Within SCAN0, ordered K0.5Na0.5GeH3 (Pm) is found to have a calculated E_gap of 3.78 eV.

radium fluoride (Fm-3m) was studied in PBEsol, where its calculated E_gap equals 6.00 eV.

Within PET-OMat-S (machine-learned potential), ordered Ba2SnSe0.5S3.5 (P1) is found to have a formation energy per atom of -1.42 eV per atom.

When C2 Cu1 K1 (P42/mmc) is measured, the volume is 22.92 Å³/atom (diffraction). Within PET-MAD-S 1.6+D3(BJ) (machine-learned potential), C2 Cu1 K1 (C2/m) is found to have a mean atomic volume of 21.8 Å3/atom.

Within r2SCAN+rVV10, ordered WOI0.5Br1.5 (P1) is found to have a formation energy per atom of -1.25 eV per atom.

Within PBEsol, Ag1 Ti1 Zn1 (P-6m2) (cell parameters taken from HfAgZn) is found to have a lowest zone-center optical phonon frequency (negative if imaginary) of 63.23 cm-1.

MgZnSe2 (Pmc21) was studied in MS0 (remark: doubtful: it includes the strain energy of another functional's geometry), where its formation energy per atom equals -1.03 eV per atom.

Ga4NP2Sb (Pmm2) was studied in HSE06, where its mean atomic volume equals 19.6 Å3/atom.

Within r2SCAN+D3(BJ), Ag2 C3 Cs2 Si1 (Pmm2) is found to have a mean atomic volume of 32.6 Å3/atom.

Ir1 K1 Se2 (R3m) was studied in revPBE0, where its calculated smallest direct gap equals 2.839 eV.

As measured, unstrained AlAs (zincblende, F-43m) has a refractive index of 3.178 (at 573 nm). wurtzite AlAs (P63mc) (+2.4% uniaxial strain along [0001], other dimensions held) was studied in G0W0+BSE, where its 589 nm refractive index with excitonic contributions included equals 3.275.

Within r2SCAN, ordered Ga0.2Sc0.4Al0.4N (C2) is found to have an electron effective mass of 1.23 m_0.

Al2 As7 B3 Ga2 (I-4m2) was studied in PBEsol (remark: doubtful), where its static relative permittivity equals 13.4.

As measured, unstrained ZnTe (zincblende, F-43m) has a static permittivity of 10.38. Within r2SCAN, ZnTe (F-43m) (+2.25% shear strain between [001] and [110]) is found to have a static relative permittivity of 10.5.

Experiment gives SiO2 (quartz, P3121) a band gap of 9.0 eV (approximate). Within PBEsol, beta-cristobalite silica (I-42d) is found to have a calculated E_gap of 5.78 eV.

Within r2SCAN0, Cd4 Mn1 Se2 Te3 (Imm2) (remark: not the ground state) is found to have a calculated E_gap of 2.20 eV.

Al3 Ga3 S3 Se2 Te1 (P31m) was studied in PET-OMat-S+D3(BJ) (machine-learned potential), where its lowest zone-center optical phonon frequency (negative if imaginary) equals 63.60 cm-1.

Ag1 Au1 Ba2 Sb2 (Pc) (under uniaxial strain of +0.5% in the [100] direction) was studied in r2SCAN, where its lowest zone-center optical phonon frequency (negative if imaginary) equals 42.88 cm-1.

In the lab, unstrained SiC (3C, F-43m) shows a smallest direct gap of 6.0 eV (298 K). Within GFN1-xTB (tight binding), SiC (Imm2) (+1.6% biaxial strain in the (100) plane) is found to have a calculated smallest direct gap of 1.790 eV.

C1 O1 Y2 (R-3m) was studied in BLYP, where its mean atomic volume equals 16.0 Å3/atom.

ordered Sn0.75Ge0.25O2 (P-4m2) was studied in r2SCAN+D3(BJ)-ATM, where its mean atomic volume equals 12.7 Å3/atom.

Within HSE06, Bi3 In4 O12 Sb1 (Pm) is found to have a mean atomic volume of 13.6 Å3/atom.

Within PBEsol, yttrium nitride (P63/mmc) is found to have a lowest zone-center optical phonon frequency (negative if imaginary) of 120.3 cm-1.

Within PBEsol, Cu2 Nb2 Sr1 (I4/mmm) is found to have a formation energy per atom of 0.34 eV per atom.